When Cs2MgGe3Se8 (space group P212121) is calculated with r2SCAN+D4, the theoretical minimum direct energy gap is 1.94 eV. In experiments on it, the band gap is 2.04 eV (orthorhombic).
We ran GGA-PBE on beta-CoAl and found that its C33 is 302 GPa, its C44 is 142 GPa and its C66 is 142 GPa.
We ran r2SCAN-L on gamma-CuTi-type TiAg and found that its volume per atom is 17.4 Å^3/atom. When TiAg (P4/mmm) is measured, the volume is 17.17 Å³/atom (diffraction).
We ran RPBE on La3CuGeSe7 (space group P63) and found that its formation energy is -1.35 eV atom⁻¹.
When PbFe12O19 (space group P63/mmc) is calculated with r2SCAN+rVV10, the volume per atom is 10.6 Å^3/atom. Experiment gives it a volume of 10.44 Å³/atom (diffraction).
When Rh2VSn (space group I4/mmm) is calculated with optB86b-vdW, the formation energy is -0.41 eV atom⁻¹.
When half-Heusler ZrCoSb (space group F-43m) is calculated with BEEF-vdW, the aggregate shear modulus is 76.6 GPa, the aggregate Young's modulus is 192 GPa, the Poisson's ratio (polycrystalline average) is 0.256, the C11 is 259 GPa, the C12 is 68.1 GPa and the C13 is 68.1 GPa. Experimentally, it has a Young's modulus of 207 GPa (half-Heusler, polycrystal, PEM).
When Ag2In2GeSe6 (space group Cc) (on the r2SCAN+rVV10 structure) is calculated with PBE0, the theoretical minimum direct energy gap is 1.99 eV. In the lab, it shows a band gap of 1.62 eV (100 K, optical absorption edge).
We ran revPBE on CsDyZnTe3 (space group Cmcm) and found that its volume per atom is 39.7 Å^3/atom. Experimentally, it has a volume of 35.46 Å³/atom (153 K, diffraction).
When C15 LaRu2 (space group Fd-3m) is calculated with r2SCAN+D3, the volume per atom is 18.6 Å^3/atom. As measured, it has a volume of 19.05 Å³/atom (diffraction).
We ran revPBE+D3 on L12 NbRh3 and found that its lattice parameter a is 3.833 Å. In experiments on it, a = 3.857 Å (diffraction).
When KCu4AsS4 (space group P21) is calculated with RPBE (remark: it relaxed far from the starting structure), the theoretical minimum direct energy gap is 1.38 eV.
When D022 VNi3 (space group I4/mmm) is calculated with r²SCAN, the lattice parameter a is 3.490 Å and the length of lattice vector c is 7.131 Å. Experimentally, VNi3 (I4/mmm) has a = 3.54, c = 7.22 Å (D0_22).
When kagome Fe3Sn2 (space group R-3m) is calculated with GGA-PBEsol, the site-resolved spin magnetic moment of Fe is 2.07 Bohr magnetons. As measured, Fe3Sn2 (R-3m) has an ordered moment of 2.1 μB (single crystal, for Fe, 5 K, saturation magnetization per Fe).
When Pb3BiV3O12 (space group Cc) is calculated with HSE06+D3, the lattice parameter a is 10.681 Å, the cell parameter along the b axis is 15.098 Å, the length of lattice vector c is 9.243 Å and the lattice angle β is 125.29 °.
When A15 Nb3Pb (space group Pm-3n) is calculated with optB86b-vdW, the total magnetic moment per atom is 0.00 μB/atom.
When C14 Laves phase NbFe2 (space group P63/mmc) is calculated with HSE06+D3, the lattice parameter a is 4.890 Å and the length of lattice vector c is 7.959 Å. When it is measured, a = 4.843, c = 7.9 Å (300 K, powder XRD).
We ran BLYP on V5Si3 (space group I4/mcm) and found that its formation energy is -0.38 eV atom⁻¹. As measured, it has a formation enthalpy of -395 kJ/mol, or -0.512 eV/atom.
When hexagonal HoMnO3 (space group P63cm) is calculated with PBE0, the volume per atom is 12.2 Å^3/atom. Experiment gives HoMnO3 (P63cm) a volume of 12.43 Å³/atom (diffraction).
When TlGaTe2 (space group I4/mcm) is calculated with HSE06, corrected for spin-orbit coupling, the theoretical VBM–CBM gap is 0.81 eV. Experimentally, TlGaTe2 (I4/mcm) has a band gap of 1.2 eV (indirect).
We ran GGA-PBEsol on Ba3V4O13 (space group C2/c) and found that its formation energy is -2.77 eV atom⁻¹.
We ran RPBE on Co2FeSi (space group Fm-3m) and found that its lattice parameter a is 5.673 Å. In the lab, Co2FeSi (Fm-3m) shows a = 5.64 Å (L2_1 Heusler, powder X-ray diffraction).
When Ce7Ni3 (space group P63mc) is calculated with AM05, the formation energy is -0.10 eV atom⁻¹.
When fluorite-type SrF2 (on the r2SCAN structure) is calculated with HSE (remark: on the structure from r²SCAN, of the electrons alone, at long wavelengths), the index of refraction is 1.45 and the optical birefringence is 0.000. Measurements on it find a refractive index of 1.44 (nominal over transparency range).